First-principles data

1. NbAu4 [I4/m], -2.4% axial strain along [001] at fixed cross-section: PBEsol+DMFT largest long-lived d-shell local moment in the paramagnetic state 0.501 Bohr magnetons, max. d-shell μ_inst 1.847 Bohr magnetons, quasiparticle mass renormalization 1.273
2. Nb5Fe [P4/mmm]: MEAM (force field) G_H 36.74 GPa, E_VRH 103.0 GPa, C11 235.7 GPa, C12 148.6 GPa, C13 142.7 GPa, C33 226.2 GPa
3. NiZnAl [P4_2/mmc]: GGA-PBEsol (remark: without LO-TO splitting) highest phonon wavenumber at q = 0 (without LO–TO splitting) 360 1/cm
4. lanthanum(III) oxide [R-3c]: GGA-PBEsol K_0 107 GPa [expt.: La2O3 (P-3m1): bulk modulus = 113 GPa (powder, high-pressure equation of state)]
5. PtMn [P4/mmm], +1.6% axial strain in the [001] direction: r2SCAN+rVV10 cell volume per atom 14.7 Å³/atom [expt.: unstrained PtMn (P4/mmm): volume = 14.66 Å³/atom (diffraction)]
6. BiScS3 [P2_1/m]: r²SCAN calculated density 4.506 g/cm³, average nearest-neighbor distance 2.604 Å, a 6.463 Å, lattice constant b 3.829 Å, lattice parameter c 10.49 Å, lattice angle β of the conventional cell 96.54 degrees
7. Ti3RuAl2 [P4/mmm]: LDA cell volume per atom 15.0 Å³/atom
8. CGe7 [P3m1]: HSE06 (remark: doubtful: it includes the strain energy of another functional's geometry) heat of formation 0.37 eV/atom